With MACE-MPA-0 (machine-learned potential), we obtain for hexagonal Fe4MnTa [P-6m2] an E_f of -0.09 eV atom⁻¹.
With r²SCAN, we obtain for orthorhombic W2Nb [Fmmm] a mean atomic volume of 16.4 Å³ per atom.
With PBEsol, we obtain for rhombohedral Ti4C3N [R-3m] (+2.4% biaxial strain in the (0001) plane) a lattice parameter a of 3.096 Å, a c of 29.23 Å, a D_calc of 4.960 g/cm^3, a mean nearest-neighbor separation of 2.147 Å, a smallest first-neighbour distance of nitrogen of 2.174 Å and a first-shell N bond distance (max.) of 2.174 Å.
With PBE, we obtain for cubic diamond (C) (-1% biaxial strain in the (001) plane) an electron effective mass m* of 0.40 mₑ. Experimentally, unstrained C (diamond, Fd-3m) has an electron mass of 0.386 m_e (single crystal, conductivity, time-resolved cyclotron resonance).
Calculations on Ru2SnSeS2 [Pc] (+2% uniaxial strain along [010]) with PET-MAD-S 1.6 (machine-learned potential) yield an elastic strain energy of 5.054 meV per atom and a tension-positive uniaxial stress of 4.513 GPa.
Calculations on trigonal AlAgTe2 [P-3m1] (+3% biaxial strain in the (0001) plane) with PBE yield a computed VBM–CBM gap of 0.00 eV. In the lab, unstrained AlAgTe2 (I-42d) shows a band gap of 2.27 eV (300 K, room-temperature measurement quoted from Tell et al.).
Calculations on tetragonal VHfO4 [I4_1md] with r²SCAN (remark: doubtful: it includes the strain energy of another functional's geometry) yield an E_f of -3.20 eV atom⁻¹.
Calculations on orthorhombic VTiW2O8 [Immm] (-1.2% biaxial strain in the (001) plane) with LDA+U (remark: not the ground state) yield a magnetic moment of 0.20 μ_B/atom.
With MACE-MPA-0+D3(BJ) (machine-learned potential), we obtain for trigonal Ga2SeS [P3m1] (P3m1 order with 0% unlike pairs) a total energy with respect to the P-6m2 configuration with 33% unlike-atom pairs of -2.265 meV per atom.
With PBE, we obtain for tetragonal Cu2BaPBr [I4mm] (+3% biaxial strain in the (001) plane) a mean atomic volume of 26.0 Å³ per atom.
Calculations on a 2D slab of GaBiSe2Te (on the lattice of BiSbSe2Te) with PBE yield a mean nearest-neighbor separation of 2.834 Å, a z_max − z_min of the atomic positions of 6.683 Å and a mean distance d_avg of the 6 nearest atoms from the Ga site of 2.867 Å.
Calculations on hexagonal Mn3Cs2N2Se [P6/mmm] with LDA (remark: not the ground state; doubtful: it includes the strain energy of another functional's geometry) yield an E_f of 0.34 eV atom⁻¹.
With SevenNet-l3i5 (machine-learned potential), we obtain for trigonal Cd4Hg2Se5Te [P3m1] a mean atomic volume of 31.3 Å³ per atom.
Calculations on WMoS2Se2 [P-6m2] with PET-OMAD-S+D3(BJ) (machine-learned potential) (remark: without LO-TO splitting) yield an ω_max(Γ) of 424 cm-1.
Calculations on cubic GaN (at 3 GPa) with GW (G₀W₀@LDA) yield a computed VBM–CBM gap of 2.89 eV. Experimentally, GaN (zincblende, F-43m) at ambient pressure has a band gap of 3.3 eV (0 K, direct).
With LDA, we obtain for tetragonal Co12MoNb3 [P4/mmm] (+2% biaxial strain in the (001) plane) a density of states N(E) averaged over approximately EF ± 0.4 eV of 1.083 states/eV per atom.
With PBE, we obtain for trigonal AlLa3O6 [P3m1] a mean atomic volume of 14.9 Å³ per atom.
With PBE, we obtain for orthorhombic RuC2 [Immm] (on the lattice of RuB2) a density of states N(E) averaged over approximately EF ± 0.4 eV of 0.330 states/eV per atom, a direction-averaged Drude plasma frequency of 4.958 eV and a (ρλ)_avg over directions of 12.50 10⁻¹⁶ Ω m².
Calculations on tetragonal Co4DyC4 [P4_2/n] with PBE yield a lattice parameter a of 7.038 Å and a c of 3.568 Å.
Calculations on tetragonal WHfO5 [I4mm] (at 12 GPa) with r²SCAN yield a lattice parameter a of 5.305 Å, a D_calc of 6.153 g/cm^3, a mean nearest-neighbor separation of 1.827 Å and a first-shell O bond distance (max.) of 1.968 Å.
With PBE, we obtain for SiGe2N4 [P21/m] a lattice parameter a of 7.938 Å, a unit cell dimension b of 3.045 Å, a c of 7.970 Å, a D_calc of 4.547 g/cm^3, a mean nearest-neighbor separation of 1.788 Å and a lattice parameter β (conventional cell) of 119.6 deg.
With PBEsol, we obtain for rhombohedral BiLiO3 [R-3] a compression modulus of 66 GPa.
With PBE, we obtain for Fe2CoNi [Pmmm] (+3% biaxial strain in the (100) plane) a computed VBM–CBM gap of 0.00 eV.
Calculations on cubic TiPbO3 [Pm-3m] with PET-OMat-S (machine-learned potential) yield a mean atomic volume of 12.5 Å³ per atom. Experimentally, TiPbO3 (P4mm) has a volume of 12.63 Å³/atom (diffraction).
Calculations on HfTi2Ta3N6 [Pmm2] (-0.75% uniaxial strain along [001]) with PBE yield a lattice parameter a of 3.115 Å, a unit cell dimension b of 4.383 Å, a c of 9.279 Å, a D_calc of 11.81 g/cm^3, a mean nearest-neighbor separation of 2.173 Å and a smallest first-neighbour distance of titanium of 2.138 Å.
With r²SCAN, we obtain for orthorhombic HfSiO4 [Ima2] a mean atomic volume of 24.9 Å³ per atom. Experiment gives HfSiO4 (I41/amd) a volume of 10.73 Å³/atom (diffraction).
Calculations on tetragonal Ti4LaSr2LiO12 [I4/mmm] with SevenNet-l3i5 (machine-learned potential) yield an E_f of -3.07 eV atom⁻¹.
With PBEsol, we obtain for orthorhombic CaLiN [Pnma] (+2% biaxial strain in the (001) plane) a mean atomic volume of 14.3 Å³ per atom.
Calculations on monoclinic Ti3HfO8 [P2/c] (P2/c order with 25% unlike pairs) with SevenNet-0+D3(BJ) (machine-learned potential) yield a mean atomic volume of 12.2 Å³ per atom.
With SevenNet-l3i5 (machine-learned potential), we obtain for TiNbVSi6 [P2] a compression modulus of 169 GPa.
Calculations on rhombohedral PbSi4CGe4 [R3m] with GFN1-xTB (tight binding) yield a mean atomic volume of 21.7 Å³ per atom.
With PBEsol, we obtain for monoclinic ScGaIn2N4 [Pm] (on the lattice of In2GaAlN4) a mh* (harmonic average over directions) of 0.434 mₑ.